compound & space group & case & functional & remark & V/N [Å^3/atom] & experiment \\
\hline
ZrTa2S2Se4 & No. 156 & - & r²SCAN+D3(BJ) & - & 22.9 & - \\
Nb3TiCN3 & No. 156 & biaxially strained by -0.8% in the (0001) plane & r2SCAN meta-GGA & - & 10.7 & - \\
Ni3MnFe & No. 63 & 5 GPa & MACE-MPA-0 (machine-learned potential) & doubtful: it relaxed to a cell whose proportions differ from the given one's by over 8% & 11.2 & - \\
CuO & No. 64 & - & MACE-MPA-0 (machine-learned potential) & doubtful: it relaxed to a cell whose proportions differ from the given one's by over 8% & 11.2 & CuO (C2/c): volume 9.85 Å³/atom (diffraction) \\
SnZrTe4 & No. 36 & - & rev-vdW-DF2 & - & 31.6 & - \\
CdPbO3 & R-3 & - & DFT (PBEsol) & - & 14.0 & - \\
C9H8BrNO & No. 2 & 6 GPa & rVV10 & - & 8.2 & C9H8BrNO (P-1) at ambient pressure: volume 10.67 Å³/atom (298 K, diffraction) \\
C38-type AlMnGe & - & - & PET-OMat-S (machine-learned potential) & - & 14.9 & volume 15.15 Å³/atom (diffraction) \\
Mo2PrSi2C & No. 123 & biaxially strained by -2.25% in the (001) plane & DFT (PBEsol) & - & 15.3 & unstrained Mo2PrSi2C (P4/mmm): volume 16.01 Å³/atom (295 K, diffraction) \\
Sn3Ag3Y3SrBa2 & No. 44 & biaxially strained by -1% in the (100) plane & DFT (PBEsol) & - & 27.9 & - \\
C2Cl3N & No. 14 & 1.5 GPa & rVV10 & - & 18.2 & - \\
TiAsS4 & No. 10 & - & rev-vdW-DF2 & - & 19.6 & - \\